DFT results

1. Cr [Im-3m]: PBE (remark: doubtful) volume 11.6 A^3/atom [lab value: volume 11.99 Å³/atom (diffraction)]
2. CoCr2O4 [F-43m]: PBE magnetization M 0.86 μ_B/atom [lab value: CoCr2O4 (spinel, Fd-3m): saturation moment per atom 0.0257 μB (0 K)]
3. LiCo6P4 [P-6m2], (11-20) plane strained biaxially by -3%, remaining dimensions unchanged: PBE (remark: doubtful) strain energy Es 31.98 meV atom⁻¹
4. TiMoN2 [P6_3/mmc], fixed WMoN2 cell: PBE density of states N(E) averaged over approximately EF ± 0.2 eV 0.366 states/eV per atom
5. platinum dialuminide [P-3m1]: revPBE density of states N(E) averaged over approximately EF ± 0.2 eV 0.357 states/eV per atom
6. CoCu2Ag3In6 [P2/m]: PBE density of states N(E) averaged over approximately EF ± 0.4 eV 0.435 states/eV per atom
7. CaHgH3 [R3c]: PET-MAD-S 1.6 (machine-learned potential) ΔHf -0.09 eV atom⁻¹
8. Ta3VO10 [Pmm2]: PBE electron effective mass 1.05 m₀
9. lead(IV) iodide [P-43m]: r2SCAN+D3(BJ) (remark: without LO-TO splitting) highest Γ-point phonon frequency 152 cm-1
10. hexagonal boron nitride, uniaxially strained by +2.4% along [11-20]: LDA electron effective mass 0.51 m₀
11. VNbO4 [P-42_1m]: r2SCAN+rVV10 calculated E_gap 0.00 eV
12. Sc3BN4 [P3m1]: LDA density ρ 3.499 g/cm3, mean nearest-neighbour distance 1.870 angstrom, a 3.327 angstrom, lattice constant c 9.989 angstrom, average of the 4 shortest interatomic distances from the Sc site 2.037 angstrom
13. Tb3FeB7 [Cmcm]: PBE a 3.426 angstrom, b lattice parameter 15.77 angstrom, lattice constant c 9.330 angstrom
14. WMoSe4, sheet: r2SCAN electron affinity 3.68 eV
15. In2NP [P3m1]: LAK calculated E_gap 0.00 eV
16. HgCd3S3Se [P3m1]: PET-OMat-S (machine-learned potential) frequency of the lowest Γ-point optical mode (negative values denote imaginary frequencies) 25.67 cm-1
17. NbSn2SSe5, nanosheet, -2% in-plane biaxial strain: PET-OMat-S (machine-learned potential) strain energy Es 6.774 meV atom⁻¹, mean in-plane 2D stress (positive = tensile) -1.334 N/m
18. TiSiN2O [Cm]: MACE-MPA-0 (machine-learned potential) volume 13.2 A^3/atom
19. GaAlP2 [P3m1], on the lattice of GaAlAs2: PET-MAD-S 1.6 (machine-learned potential) Hill shear modulus 44.54 GPa, Young's modulus E in the Hill approximation 103.3 GPa, C11 115.9 GPa, C12 25.35 GPa, C13 11.30 GPa, C33 127.9 GPa
20. HfMoN2 [P-3m1]: SCAN (remark: doubtful) mean magnitude of the group velocity on the Fermi surface 3.570 10⁵ m/s
21. FeNiW2O8 [C2/m]: PBE+U ΔHf -1.94 eV atom⁻¹
22. VTaO4 [Cmmm], +2.4% [001] uniaxial strain, lateral dimensions fixed: PBE electron spin polarization in an energy window around EF 98.73 %, largest local magnetic moment (spin contribution) 1.804 μB, strain energy Es 7.812 meV atom⁻¹, stress along the uniaxial loading direction (positive for tension) 8.946 GPa
23. PdPtCo2O4 [P2/m]: PBE (remark: doubtful) density of states N(E) averaged over approximately EF ± 0.2 eV 0.192 states/eV per atom
24. SnSi2Ge3 [P3m1], +2% [0001] uniaxial strain, lateral dimensions fixed: optB88-vdW density of states N(E) averaged over approximately EF ± 0.2 eV 0.045 states/eV per atom
25. PtPdSe4 [P2/m]: rSCAN density of states N(E) averaged over approximately EF ± 0.2 eV 0.316 states/eV per atom
26. AlBNP [P-6m2]: PET-MAD-S 1.6+D3(BJ) (machine-learned potential) (remark: without LO-TO splitting) highest Γ-point phonon frequency 1052 cm-1
27. HfWO5 [Pm], +2% biaxial strain in the (001) plane: PBE calculated smallest valence-to-conduction band gap at the same k-point 0.769 eV
28. InB5N6 [P3m1]: RPBE+D3 density of states N(E) averaged over approximately EF ± 0.4 eV 0.139 states/eV per atom
29. GaAl2P3 [P3m1]: PBE (remark: doubtful: it includes the strain energy of another functional's geometry) ΔHf -0.55 eV atom⁻¹
30. TiV2NbO8 [Pmmm], at 20 GPa: AM05+U magnetization M 0.23 μ_B/atom
31. TaRuN2 [P-6]: MACE-MPA-0 (machine-learned potential) ΔHf -0.42 eV atom⁻¹
32. SiSn [P63mc]: PET-MAD-S 1.6 (machine-learned potential) ΔE relative to Cm 32.23 meV atom⁻¹